Calculations on ZrSnS4 (P2/m) with PBE+D3(BJ) yield a bulk modulus of 35 GPa. Calculations on the (100) ordered In0.2Ga0.8P surface (#44) (thickness t = 7.9 Å) with HSE06@PBE yield a calculated smallest direct gap of 1.973 eV. Calculations on O2 Ru1 (#136) with GGA-PBEsol (remark: doubtful: it includes the strain energy of another functional's geometry) yield an energy of formation of -1.10 eV per atom. As measured, it has a formation enthalpy of -305.1 kJ/mol (298 K, Kubaschewski thermochemical tables). With GGA-PBE, we obtain for the (010) P2 Ta1 V1 surface (#44) (thickness t = 4.9 Å) a density of states within about 0.2 eV of the Fermi level of 0.880 states/eV per atom. With GGA-PBE, we obtain for LiMg3Ag4 (Im-3m) a lattice constant a of 6.609 Å. With GGA-PBEsol, we obtain for Ag1 Se2 Te1 (#139) a density of states within about 0.4 eV of the Fermi level of 0.448 states/eV per atom and a highest zone-centre vibration of the computed cell of 164.1 cm⁻¹. With GGA-PBEsol, we obtain for the (010) C1 Ge3 Si3 Sn1 surface (#8) (thickness t = 7.6 Å) a surface energy of 1.08 J/m². With r²SCAN+rVV10, we obtain for the (110) C1 Ta1 surface (#216) (thickness t = 10.2 Å) (remark: doubtful: it includes the strain energy of another functional's geometry) a surface energy of 2.64 J/m². As measured, C1 Ta1 (phase not stated) has a mean surface energy of 1.29 J/m² (1373 K). With rVV10, we obtain for Ge1 Sb2 Se2 Te2 (#160) (remark: doubtful) a mean electron mass of 0.15 electron masses. Calculations on L12 Ag3In with GGA-PBEsol yield a lattice constant a of 4.138 Å, a density of 10.28 g/cm³, a mean distance to the nearest neighbour of 2.926 Å and a shortest distance between two atoms of 2.926 Å. When it is measured, a = 4.144 Å (diffraction). With r²SCAN, we obtain for the (001) Ag2 Al2 Cu1 surface (#71) (thickness t = 20.4 Å) a work function of 4.25 eV. With GGA-PBE, we obtain for the (111) Cu surface (thickness t = 12.4 Å) a density of states within about 0.2 eV of the Fermi level of 0.310 states/eV per atom. With GGA-PBEsol, we obtain for the (11-20) Li3 Sn1 Zn1 surface (#160) (thickness t = 9.1 Å) a work function of 3.34 eV. Calculations on the (001) surface of HfTa2C3 (I4/mmm) (6.7 Å film) with r²SCAN yield a surface energy of 1.74 J/m². Calculations on the (11-20) ordered InP0.5As0.5 surface (#160) (thickness t = 4.3 Å) with DFT-LDA yield an electron affinity of 3.72 eV. With r²SCAN, we obtain for a neutral As vacancy (site 1 of 4) in AlGaAs2 (Cm) (36-atom cell) a calculated widest gap near the Fermi level of 0.530 eV and a calculated gap between filled and empty levels of 0.000 eV. With vdW-DF2, we obtain for N substituting for O (next to 2 Ta) in TaNbO5 (Pm) (1 in 20) a net spin moment of the cell of 1 μB and a largest spin moment on one atom of 0.775 μB. With PBE+D3(BJ), we obtain for As2Se3 (P21/c) a calculated smallest direct gap of 1.137 eV. When As2Se3 (phase not stated) is measured, the smallest direct gap is 2.0 eV (single crystal, 300 K, optical absorption). Calculations on the (110) B2 AlFe surface (thickness t = 8.0 Å) with PET-OMat-S (machine-learned potential) yield a surface energy of 1.84 J/m². With r²SCAN, we obtain for substitutional boron on the carbon site in Nb2InC MAX phase (1 in every 8 substituted) a density of states within about 0.4 eV of the Fermi level of 0.418 states/eV per atom. With GGA-PBE, we obtain for a sheet of MoReSe4 (Pmma) (1 layer) a density of states within about 0.2 eV of the Fermi level of 0.423 states/eV per atom. Calculations on the (100) surface of rutile TiO2 (P42/mnm) (9.2 Å film) with GGA-PBEsol yield a calculated band gap of 2.40 eV. As measured, bulk TiO2 (rutile, P42/mnm) has a band gap of 3.1 eV (bulk). Calculations on a neutral bromine-site vacancy in PbFCl-type CaFBr (#129) (24-atom simulation cell, with respect to the elemental phases) with DFT-LDA (remark: doubtful: it includes the strain energy of another functional's geometry) yield a defect formation energy of 4.64 eV. With GGA-PBEsol, we obtain for the (001) Ge1 Ni1 Pd1 surface (#129) (thickness t = 12.4 Å) a work function of 4.44 eV.